Computed values

We ran r2SCAN on Mg2ZnNi (#123) and found that its mean atomic volume is 15.3 Å³/atom.

We ran SevenNet-0 (machine-learned potential) on BaYbB2O6 (#148) and found that its mean atomic volume is 15.1 Å³/atom.

We ran PET-OMAD-S (machine-learned potential) on RuPt2Au (#123) and found that its shear modulus (VRH average) is 82.87 GPa, its Hill-averaged Young's modulus is 222.8 GPa, its elastic stiffness constant C11 is 386.9 GPa, its elastic stiffness constant C12 is 155.6 GPa, its elastic stiffness constant C13 is 188.7 GPa and its elastic stiffness constant C33 is 309.3 GPa.

When Cu3Ir4Sn2 (#164) is calculated with HSE06, the calculated E_gap is 0.00 eV.

When La2PtPdP2 (P-6m2) (+1% biaxial strain in the (0001) plane) is calculated with PBEsol, the softest optical mode frequency at q = 0 (negative if unstable) is 52.37 cm⁻¹.

We ran PBEsol on Mg2Cd2SeTe3 (Fmm2) and found that its ε(0) is 9.5.

When Sc2Nb2SnGe (#74) is calculated with rev-vdW-DF2, the calculated E_gap is 0.00 eV.

When FrCs3Br4 (#65) is calculated with B1WC, the calculated minimum direct band gap is 5.443 eV.

When SrPdP (I41md) (-1% uniaxial strain along [100]) is calculated with HSE06, the softest optical mode frequency at q = 0 (negative if unstable) is 93.77 cm⁻¹.

We ran r2SCAN0 on Li2MgCdSb2 (#115) and found that its calculated E_gap is 2.41 eV.

When RhPt5 (#10) is calculated with r2SCAN, the lattice parameter along the a axis is 3.911 Å, the lattice parameter b is 3.913 Å, the cell length c is 6.209 Å, the crystal density is 19.85 g/cc, the nearest-neighbor distance averaged over all atoms is 2.757 Å and the average nearest-neighbor distance around Rh (CN = 12) is 2.761 Å.

When chalcopyrite AgInSe2 (#122) is calculated with PET-OMat-S (machine-learned potential) (remark: without LO-TO splitting), the maximum zone-center phonon frequency (no LO-TO splitting) is 192 cm⁻¹. Experiment gives it a highest zone-centre phonon of 219 cm⁻¹ (single crystal, polarised far-infrared reflectivity at room temperature).